Volume: calculated and measured

### Pb2UO2(TeO3)3 (P21/c)
| source | value | notes |
|---|---|---|
| DFT-r2SCAN | 16.27 Å³/atom | calculated |
| lab | 15.95 Å³/atom | diffraction |

### LiMgPdSn (F-43m)
| source | value | notes |
|---|---|---|
| vdW-DF-cx | 17.15 Å³/atom | calculated |
| DFT-PBEsol | 16.6 Å³/atom | calculated |
| PET-OMat-S (machine-learned potential) | 17.23 Å³/atom | calculated |
| DFT (LDA) | 16.02 Å³/atom | calculated |
| PET-OMAD-S (machine-learned potential) | 16.58 Å³/atom | calculated |
| DFT-r2SCAN | 16.85 Å³/atom | calculated |
| DFT-PBE | 17.3 Å³/atom | calculated |
| DFT-HSE06 | 16.85 Å³/atom | calculated |
| lab | 16.54 Å³/atom | diffraction |

### AgVO3 (C2/c)
| source | value | notes |
|---|---|---|
| DFT-PBE | 16.06 Å³/atom | calculated |
| PET-OMAD-S (machine-learned potential) | 14.32 Å³/atom | calculated |
| DFT-r2SCAN | 15.09 Å³/atom | calculated |
| lab | 14.08 Å³/atom | diffraction |

### BaV2O5(SeO3) (Pnma)
| source | value | notes |
|---|---|---|
| PBE0 | 14.43 Å³/atom | calculated |
| DFT-PBEsol | 13.93 Å³/atom | calculated |
| optB88-vdW | 14.13 Å³/atom | calculated |
| DFT-HSE06 | 14.47 Å³/atom | calculated |
| DFT (LDA) | 13.09 Å³/atom | calculated |
| DFT-r2SCAN | 14.17 Å³/atom | calculated |
| DFT-PBE | 14.93 Å³/atom | calculated |
| r2SCAN+D4 | 13.93 Å³/atom | calculated |
| lab | 14.02 Å³/atom | 296 K, diffraction |